DFT results

When orthorhombic MgSiP2 (space group #33) is calculated with r2SCAN, the mean atomic volume is 20.9 Å3/atom. When MgSiP2 (I-42d) is measured, the volume is 20.65 Å³/atom (diffraction). When trigonal NiPd3Cu2 (space group #164) (u: 6.9, double counting: fixed, bands: r2scan, kelvin: 600) is calculated with r2SCAN+DMFT at 600 K with U = 6.9 eV and a fixed double counting, the magnetic-ion contribution to the states at the poorer edge of the DMFT gap (0 if there is no gap or a wide band sets it) is 0.00 %. When the (10-17) surface of SiI3 (space group R-3) is calculated with r2SCAN, the surface energy is 0.03 J/m^2. We ran r2SCAN+rVV10 on monoclinic CoSc2VN4 (space group #14) and found that its formation enthalpy is -1.41 eV atom⁻¹. When monoclinic Ni2IrO5 (space group #14) is calculated with r2SCAN+U (remark: the magnetic order is undecided), the maximum on-site magnetic moment is 1.32 μB, the saturation magnetisation μ_0M_s is 0.00 T, the modulus of the electron spin polarization P(EF) is 0.00 % and the energy gain of the FM state over the most stable alternative spin configuration is -2 meV per magnetic atom. When Pd4Al3Ge (space group R3) is calculated with r2SCAN, the shear modulus of elasticity is 70 GPa and the modulus of elasticity is 183 GPa. We ran r2SCAN on tetragonal Sr3NiO5 (space group #123) (remark: the magnetic order is undecided) and found that its magnetization M is 0.08 μB/atom. When BaCuMgAlSe4 (space group I-4) is calculated with r2SCAN+rVV10, the density is 4.73 g/cm³ and the atomization energy per atom is 4.12 eV atom⁻¹. When FeSc2RuTe6 (space group R-3) is calculated with r2SCAN+rVV10, the maximum on-site magnetic moment is 3.15 μB, the saturation magnetisation μ_0M_s is 0.00 T and the modulus of the electron spin polarization P(EF) is 0.00 %. When monoclinic Mg3Al3N5 (space group #14) (start: r²SCAN) is calculated with GW (G₀W₀@r2SCAN), the calculated Eg is 4.02 eV. When a (100)-oriented tetragonal ZrNb3Fe8 surface (space group #122) is calculated with r2SCAN, the electron work function is 3.94 eV. When monoclinic MgMnTa2Se6 (space group #11) is calculated with r2SCAN+rVV10, the mean atomic volume is 21.4 Å3/atom. We ran r2SCAN on monoclinic ZrNbAl (space group #10) and found that its mean atomic volume is 18.6 Å3/atom. When tetragonal Zr3Si (space group #82) is calculated with r2SCAN, the shear modulus of elasticity is 57 GPa and the modulus of elasticity is 147 GPa. When tetragonal Co2PdAl4 (space group #139) is calculated with r2SCAN, the mean atomic volume is 13.9 Å3/atom. When orthorhombic LiCoN (space group #62) (double counting: fixed, bands: pbesol, kelvin: 600) is calculated with PBEsol+DMFT at 600 K with a fixed double counting, the magnetic-ion contribution to the states at the poorer edge of the DMFT gap (0 if there is no gap or a wide band sets it) is 0.00 %. When tetragonal MgCoS2 (space group #122) is calculated with r2SCAN, the mean atomic volume is 20.4 Å3/atom. We ran r2SCAN on C-type GaP3O9 and found that its magnetization M is 0.00 μB/atom. When hexagonal TiWFe3Be (space group #186) is calculated with PBEsol, the formation enthalpy is -0.23 eV atom⁻¹. We ran r2SCAN on trigonal Ca3RhBi3 (space group #164) and found that its density is 6.82 g/cm³, its energy relative to competing phases is 73 meV per atom, its atomization energy per atom is 3.41 eV atom⁻¹ and its DOS at the Fermi level is 0.20 per eV per atom. We ran r2SCAN+U on orthorhombic Ca2MoO4 (space group #61) and found that its formation enthalpy is -2.80 eV atom⁻¹. We ran r2SCAN+rVV10 on RhZn3As3 (space group P1) and found that its mean atomic volume is 18.3 Å3/atom. We ran HSE06 on tetragonal CsScO2 (space group #122) and found that its calculated smallest direct gap is 5.34 eV. We ran r2SCAN+U on monoclinic Cu5FeAl2Cr2O10 (space group #12) (remark: with a gain too small to trust) and found that its spin-spiral twist rate q is 208 ° per nm, its spin-spiral period is 17 Å and its angle away from parallel or antiparallel alignment for the spiral's nearest rotating spins is 61 degrees.